Computed values

With r2SCAN meta-GGA, we obtain for Eu4H3Cl5 (P-42m, No. 111) a crystal density of 5.25 g/cm^3, a formation energy ΔEcp relative to the most competing phases of 65 meV per atom and a cohesive energy of 3.81 eV per atom. With r2SCAN+rVV10, we obtain for HfTi2N3Cl3 (Aea2, No. 41) (spin-unpolarized) a volume per atom of 18.6 Å³/atom. With r2SCAN meta-GGA, we obtain for CaBe2Ge2-type CeNi2As2 a total magnetic moment per atom of 0.00 μB/atom. With r2SCAN meta-GGA, we obtain for NaCo8S8 (Fm-3m, No. 225) a volume per atom of 18.1 Å³/atom. With r2SCAN meta-GGA, we obtain for Ti2(CN2)N2 (P-3m1, No. 164) an E_f of -1.02 eV per atom. With r2SCAN+rVV10, we obtain for CdGa2GeAs4 (I-42m) a computed bandgap energy of 0.52 eV. With r2SCAN+rVV10, we obtain for CsRbCr2Cl6 (Cc, No. 9) a largest local moment of 3.37 μ_B, a magnetic polarization J of 0.00 T and an energy gain of the FM state over the most stable alternative spin configuration of -58 meV per magnetic atom. With r2SCAN meta-GGA, we obtain for K2OsAs2 (Ibam) an E_f of -0.34 eV per atom. With DFT (PBE), we obtain for Ta3Ni (Pm-3n, No. 223) a volume per atom of 16.5 Å³/atom. With r2SCAN meta-GGA, we obtain for Fe2O(AsO4) (I41/amd, No. 141) a crystal density of 4.57 g/cm^3 and a formation energy ΔEcp relative to the most competing phases of 54 meV per atom. Calculations on Ag2InTaS4 (I-42m) with r2SCAN+rVV10 yield a computed minimum direct band gap of 1.19 eV. With r2SCAN meta-GGA, we obtain for Fe2IrSi (P4/nmm, No. 129) a volume per atom of 12.1 Å³/atom. Experiment gives ErTi2Ga4 (I4/mmm) a volume of 17.57 Å³/atom (diffraction). With DFT (PBE), we obtain for ErTi2Ga4 (I4/mmm, No. 139) a volume per atom of 17.7 Å³/atom. Calculations on Cu2Be3Se4 (P-4m2, No. 115) with HSE06 hybrid DFT yield a computed minimum direct band gap of 2.63 eV. With r2SCAN meta-GGA, we obtain for K2C3O7 (P21) a total magnetic moment per atom of 0.00 μB/atom. Experiment gives BeO (P42/mnm) a density of 2.69 g/cm³ (rutile, high-temperature form, above about 2050 C). Experiment gives BeO (P63mc) a cohesive energy of 1183.1 kJ/mol (298 K, enthalpy of atomisation at 298.15 K). Calculations on BeO (P42/mnm) with r2SCAN meta-GGA yield a crystal density of 2.92 g/cm^3, a formation energy ΔEcp relative to the most competing phases of 15 meV per atom and a cohesive energy of 6.28 eV per atom. With r2SCAN meta-GGA, we obtain for SrRh2Ge2 (I4/mmm, No. 139) an E_f of -0.85 eV per atom. Calculations on WCoSi (Cmcm, No. 63) with r2SCAN+rVV10 yield a crystal density of 12.60 g/cm^3, a formation energy ΔEcp relative to the most competing phases of -40 meV per atom, a cohesive energy of 6.44 eV per atom and an electronic density of states at the Fermi level N(EF) of 0.57 per eV per atom. With r2SCAN+rVV10, we obtain for Eu3PbO (Pm-3m) a volume per atom of 24.9 Å³/atom. Calculations on Co4NiPt (P-6, No. 174) with DFT (PBE) yield an E_f of -0.05 eV per atom. With r2SCAN meta-GGA, we obtain for HfIrAs (Pnma) a crystal density of 15.11 g/cm^3, a formation energy ΔEcp relative to the most competing phases of 131 meV per atom, a cohesive energy of 6.32 eV per atom and an electronic density of states at the Fermi level N(EF) of 0.13 per eV per atom. Calculations on LaBiNi2O6 (Pc, No. 7) with r2SCAN+U yield a crystal density of 7.78 g/cm^3 and a formation energy ΔEcp relative to the most competing phases of 23 meV per atom. In the lab, ZnSO4 (Pnma) shows a volume of 11.48 Å³/atom (diffraction). Calculations on zinc sulphate (ZnSO4) (C2221, No. 20) with HSE06 hybrid DFT yield a volume per atom of 15.2 Å³/atom. With r2SCAN meta-GGA, we obtain for CrHf2CN2 (P-3m1, No. 164) a crystal density of 11.29 g/cm^3, a formation energy ΔEcp relative to the most competing phases of 57 meV per atom, a cohesive energy of 6.84 eV per atom and an electronic density of states at the Fermi level N(EF) of 0.17 per eV per atom.